Simulation summary

Compound  Symmetry  System  Method  Remark  Result  experiment
ordered InP0.5As0.5  Pmn21, #31  -  PBE+D3(BJ)  -  lowest zone-centre optic mode frequency (negative when imaginary) 54.14 cm⁻¹  -
GePN3  Amm2, #38  -  LDA  -  average electron effective mass 0.43 m0  -
SnSe2O6  Pa-3  +0.75% uniaxial strain along [001]  GGA-PBEsol  -  average volume per atom 15.6 Å3/atom  -
Ba3B2As4  P212121, #19  -  GGA-PBE  doubtful: it includes the strain energy of another functional's geometry  enthalpy of formation -0.58 eV/atom  -
CaLa2S4  I-42d, #122  +1% isotropic strain within the (001) plane  GGA-PBEsol  -  average electron effective mass 0.56 m0  -
SiC3  P-4m2, #115  +4.5% biaxial strain in (001), no Poisson relaxation  GW (G0W0 from PBE)  -  theoretical E_g^dir 2.648 eV  -
Sr2YInTe5  Cmc21, #36  -  GGA-PBE  -  enthalpy of formation -1.25 eV/atom  -
wolframite-type MnMoO4  -  -  PBE+U  -  average volume per atom 11.9 Å3/atom  MnMoO4 (C2/m): volume = 14.23 Å³/atom (diffraction)
CuZr  Cmcm, #63  -  LDA  doubtful: it includes the strain energy of another functional's geometry  enthalpy of formation -0.14 eV/atom  -
Sc2GaN3  P-3m1, #164  -0.75% isotropic strain within the (0001) plane  HSE06  -  theoretical E_g^dir 3.163 eV  -
Suzuki-type Na6CdCl8  -  -  GGA-PBEsol  -  enthalpy of formation -1.72 eV/atom  -
BaSrTi2O6  P4/mmm, #123  -0.8% axial strain in the [110] direction  GGA-PBEsol  -  average transverse strain 0.190 %  -